Computed values

* trigonal lithium tin fluoride Li2SnF6 [P-31m, trigonal]: GGA-PBEsol (remark: doubtful: two programs disagree under PBEsol) in-plane (⊥ c) lattice thermal conductivity at 300 K 3.197 W/m-K
* zinc selenide ZnSe, +3% axial strain in the [111] direction: r²SCAN (remark: doubtful: two programs disagree under PBEsol) in-plane (⊥ c) lattice thermal conductivity at 300 K 15.67 W/m-K [experiment: unstrained ZnSe (F-43m): thermal conductivity = 13.3 W/(m K) (295 K)]
* Sc2GaAl2N5 [R-3m]: r²SCAN (remark: doubtful) in-plane (⊥ c) lattice thermal conductivity at 300 K 10.95 W/m-K
* AgInTe2 [P-4m2]: r²SCAN (remark: doubtful: two programs disagree under PBEsol) in-plane (⊥ c) lattice thermal conductivity at 300 K 2.529 W/m-K [experiment: AgInTe2 (I-42d): thermal conductivity = 2.05 W/(m K) (polycrystal, 295 K, laser flash)]
* tetragonal TiGeO4 [I-4m2, tetragonal], superlattice, 1/1 stacking: GGA-PBEsol in-plane (⊥ c) lattice thermal conductivity at 300 K 22.57 W/m-K
* rhombohedral sodium tantalum oxide NaTaO3 [R3c, rhombohedral]: GGA-PBEsol (remark: doubtful) in-plane (⊥ c) lattice thermal conductivity at 300 K 3.373 W/m-K
* In3GaAs3Bi [R3m]: r²SCAN (remark: doubtful; metallic, and in good metals electrons carry most of the heat; the lattice part leaves out scattering by electrons, so may be too high) in-plane (⊥ c) lattice thermal conductivity at 300 K 12.75 W/m-K
* tetragonal TiSi3C4 [P-4m2, tetragonal]: r²SCAN (remark: doubtful: two programs disagree under PBEsol) in-plane (⊥ c) lattice thermal conductivity at 300 K 165.2 W/m-K, κ_l,avg (300 K, no isotope scattering) 149.7 W/m-K